Simulation summary

Compound & Space group & System & Theory & Remark & Volume [Å³/atom] & measured \\
\hline
Zr2Pd2InP & I-42d & - & mBEEF & - & 19.5 & - \\
CdSb$_{2}$O$_{6}$ & P-31m, trigonal & - & GGA-PBEsol & - & 12.9 & - \\
TaWCoAl$_{6}$ & P2, monoclinic & - & GGA-PBEsol & - & 14.9 & - \\
Mn$_{4}$Co$_{3}$Pt & P4/mmm, tetragonal & - & r²SCAN & - & 12.4 & - \\
C$_{5}$H$_{6}$O$_{2}$ & P2$_{1}$/c, monoclinic & at 4.5 GPa & PET-OMAD-S+D3(BJ) (machine-learned potential) & - & 6.9 & C5H6O2 (P21/c) at ambient pressure: volume = 9.14 Å³/atom (163 K, diffraction) \\
Co$_{7}$Al & Fm-3m, cubic & -0.8% biaxial strain in the (001) plane & SevenNet-l3i5 (machine-learned potential) & - & 11.0 & - \\
BaCoSn$_{3}$ & I4mm, tetragonal & - & SevenNet-l3i5 (machine-learned potential) & - & 26.2 & - \\
YScPt$_{2}$ & P4/mmm, tetragonal & - & SCAN+rVV10 & - & 18.8 & - \\
Pb$_{5}$MgSeTe$_{5}$ & P3m1, trigonal & - & HSE & - & 32.2 & - \\
C6H8Cl2N2Pd & P2/c & - & rVV10 & - & 11.3 & volume = 11.60 Å³/atom (296 K, diffraction) \\
TaFeGa$_{5}$ & P4/mmm, tetragonal & - & r²SCAN & - & 15.1 & - \\
MgTl2Se4 & P-42m & - & r²SCAN & - & 29.7 & - \\
CsMnFeO$_{6}$ & P-31c, trigonal & - & GGA-PBEsol & not the ground state & 15.0 & - \\
CrVMoN$_{3}$ & P3m1, trigonal & - & SOGGA11 & doubtful & 9.1 & - \\
AlPd$_{3}$ & Pm-3m, cubic & - & LAK & - & 15.5 & - \\
HfCo$_{2}$NiSi$_{5}$ & P3m1, trigonal & +0.8% uniaxial strain along [0001] & SOGGA & - & 13.7 & - \\